Computed values

Hf1 O4 Zr1 in P2/c was studied in HSE06@PBE, where its calculated band gap equals 6.01 eV.
As measured, Al (Fm-3m) has a band gap of 0 eV (a metal, no gap). Al was studied in SCAN, where its calculated band gap equals 0.00 eV.
Within DFT (PBEsol), Al1 In5 N6 in Cm is found to have a calculated band gap of 0.15 eV.
Within DFT (PBE), Al2 Pt1 Rh1 in P4/mmm (-2.25% (001) biaxial strain, out-of-plane dimension fixed) is found to have a calculated band gap of 0.00 eV.
β-Ge3N4 in P63/m (starting from the P63/m structure) was studied in PBE0@PBE, where its calculated band gap equals 4.05 eV.
As1 Ga6 N5 in P31m (+1.6% (0001) biaxial strain, out-of-plane dimension fixed) was studied in DFT (LDA), where its calculated band gap equals 0.71 eV.
In the lab, ZnSe0.5Te0.5 (alloy, F-43m) shows a band gap of 2.12 eV. Zn2SeTe in P-6m2 was studied in HSEsol, where its calculated band gap equals 0.00 eV.
In experiments on CaTiO3 (orthorhombic perovskite, Pnma), the band gap is 3.5 eV. cubic CaTiO3 in Pm-3m was studied in DFT (PBEsol), where its calculated band gap equals 1.83 eV.
Experiment gives In0.75Ga0.25P (P63mc) a band gap of 1.6 eV (nanostructure, 10 K, photoluminescence assigned to band-to-band emission). Ga1 In3 P4 in P-43m (uniaxially strained by -3.6% along [110], zero transverse strain) was studied in GW (G0W0@PBE), where its calculated band gap equals 1.41 eV.
Bi2 Cd3 Cl8 S2 in C2/m was studied in PBE+D3, where its calculated band gap equals 2.71 eV.
Within rSCAN, a two-dimensional structure of Ni2 Se1 Te1 (+2.4% uniaxial strain along the shortest lattice vector) is found to have a calculated band gap of 0.00 eV.
Ge3Si3N8 in Pm (+1% biaxial strain in the (010) plane) was studied in PBE+D3, where its calculated band gap equals 3.31 eV.
Within PBEsol+D3(BJ), Cd1 Mg3 O8 Zn4 in Pm (uniaxially strained by +2% along [001]) is found to have a calculated band gap of 0.83 eV.
Within PBE+D3(BJ), Bi1 Sb1 Se4 in Cmcm is found to have a calculated band gap of 0.27 eV.
As measured, unstrained ZnF2 (P42/mnm) has a band gap of 7.0 eV. Within HSE06@PBE, tetragonal ZnF2 (uniaxially strained by +1.5% along [001]) is found to have a calculated band gap of 5.89 eV.
Within DFT (r2SCAN), a two-dimensional structure of Br3 Ti1 (+1.5% uniaxial strain along the shortest lattice vector) (remark: doubtful: the gap is so narrow that the bands may be crossed or inverted) is found to have a calculated band gap of 0.12 eV.
Within HSE06+D3(BJ), As1 Ga1 In2 P2 in P3m1 is found to have a calculated band gap of 1.00 eV.
Within DFT (LDA), Hf1 O6 Sc2 Sr1 in Imm2 is found to have a calculated band gap of 3.78 eV.
In the lab, unstrained AlP (F-43m) shows a band gap of 2.45 eV (300 K, indirect). B3 AlP (uniaxially strained by -4.5% along [110]) was studied in RPBE, where its calculated band gap equals 1.33 eV.
Within PBE0, In1 Te5 Tl1 in I-4 (I-4-ordered, unlike-pair fraction 33%) is found to have a calculated band gap of 1.17 eV.
Ag1 Ta3 W4 in Pm (under 5 GPa pressure) was studied in DFT (LDA), where its calculated band gap equals 0.00 eV.
Within DFT (PBEsol), InAl2P2Sb in P3m1 is found to have a calculated band gap of 0.48 eV.
Within MS2, Ba2 Nb1 O6 Ru1 in P4/mmm (biaxially strained by +3% in the (110) plane) is found to have a calculated band gap of 0.00 eV.
Measurements on Mo1 S4 W1 (alloy, P63/mmc) find a band gap of 1.4 eV (photoluminescence at ambient conditions). Within r²SCAN+rVV10, Mo1 S4 W1 in P-6m2 is found to have a calculated band gap of 0.99 eV.